With DFT (r2SCAN), we obtain for rhombohedral samarium oxide Sm₂O₃ in R3̄c a volume of 16 Å³/atom. Measurements on Sm2O3 (C2/m) find a volume of 14.97 Å³/atom (diffraction).

With r²SCAN+U, we obtain for TiF2 in P-31m a volume of 13 Å³/atom. Measurements on TiF2 (Fm-3m) find a volume of 11.42 Å³/atom (diffraction).

Calculations on orthorhombic niobium iridium boride Nb₄Ir₃B₂ in Cmmm (no spin) with DFT (PBE) yield a volume of 14 Å³/atom.

With DFT (PBE), we obtain for tetragonal ordered Cs₀.₂Rb₀.₈Au in I4/m a volume of 46 Å³/atom.

With DFT (r2SCAN), we obtain for tetragonal ZrSiSb in P4/nmm a volume of 20 Å³/atom.

Calculations on tetragonal lutetium uranium chloride LuUCl₈ in I4̄ with r²SCAN+U yield a volume of 25 Å³/atom.

Calculations on SiO2 in I-4m2 with DFT (r2SCAN) yield a volume of 21 Å³/atom. In the lab, SiO2 (P3221) shows a volume of 12.56 Å³/atom (298 K, diffraction).

Calculations on tetragonal LaEuON in P4/mmm with DFT (r2SCAN) yield a volume of 17 Å³/atom.

With DFT (r2SCAN), we obtain for tetragonal sodium silver carbide NaAgC₂ in P4/mmm a volume of 18 Å³/atom.

With DFT (r2SCAN), we obtain for SrTa2O6 in Pbam a volume of 13 Å³/atom. When SrTa2O6 (Pnma) is measured, the volume is 13.12 Å³/atom (diffraction).

With DFT (r2SCAN), we obtain for tetragonal Ti₃Cu₄ intermetallic in I4/mmm a volume of 14 Å³/atom. As measured, it has a volume of 13.86 Å³/atom (diffraction).

With hybrid DFT (HSE06), we obtain for orthorhombic magnesium technetium oxide Mg₂TcO₄ in Imma a volume of 11 Å³/atom.

Calculations on K4Cu4S5 in Cmmm with DFT (r2SCAN) yield a volume of 23 Å³/atom.

Calculations on tetragonal cesium calcium bromide Cs₂CaBr₄ in I4/mmm with HSEsol yield a volume of 40 Å³/atom.

With r²SCAN0, we obtain for CsMgF3 in P63/mmc a volume of 18 Å³/atom.

With DFT (r2SCAN), we obtain for monoclinic sodium lithium aluminum hydride Na₂LiAlH₆ in P2₁/c a volume of 10 Å³/atom.

Calculations on monoclinic cesium lanthanum hafnium sulfide CsLaHf₂S₆ in C2/m with DFT (r2SCAN) yield a volume of 33 Å³/atom.

With DFT (PBEsol), we obtain for tetragonal barium technetium cobalt arsenide BaTcCoAs₂ in I4̄m2 a volume of 20 Å³/atom.

With DFT (r2SCAN), we obtain for monoclinic Na₃Tl(PO₄)₂ in C2/m a volume of 12 Å³/atom.

Calculations on hexagonal cesium niobium antimonide CsNb₃Sb₅ in P6/mmm with DFT (PBE) yield a volume of 32 Å³/atom.

Calculations on trigonal zinc hafnium nitride ZnHfN₂ in P3m1 with DFT (PBE) yield a volume of 12 Å³/atom.

With DFT (r2SCAN), we obtain for cubic barium chromium nitride Ba₂Cr₂N₅ in I2₁3 a volume of 17 Å³/atom.

Calculations on Ba2Ir3B2 in R-3m (no spin) with DFT (r2SCAN) yield a volume of 18 Å³/atom.

With DFT (PBE), we obtain for Ti6BiSb in P-4m2 a volume of 18 Å³/atom.

With DFT (r2SCAN), we obtain for monoclinic Li₂ZrBr₄Cl₂ in Cc a volume of 27 Å³/atom.

With r²SCAN+rVV10, we obtain for GaPoI in R3m a volume of 36 Å³/atom.

With DFT (r2SCAN), we obtain for monoclinic gadolinium aluminum germanide Gd₂AlGe₂ in C2/c a volume of 22 Å³/atom. In experiments on it, the volume is 21.62 Å³/atom (diffraction).

Calculations on triclinic manganese iron oxide MnFeO₃ in P1̄ with r²SCAN+U+rVV10 yield a volume of 10 Å³/atom.

Calculations on monoclinic lithium hafnium oxide Li₂Hf₃O₇ in P2₁/m with hybrid DFT (HSE06) yield a volume of 13 Å³/atom.

With DFT (r2SCAN), we obtain for Sr2NiRhO6 in P1 a volume of 12 Å³/atom.

Calculations on monoclinic gadolinium scandium osmium chloride Gd₂Sc₂OsCl₄ in C2/c with DFT (r2SCAN) yield a volume of 25 Å³/atom.

Calculations on monoclinic niobium vanadium oxide NbV₂O₆ in C2/m with DFT (r2SCAN) yield a volume of 11 Å³/atom.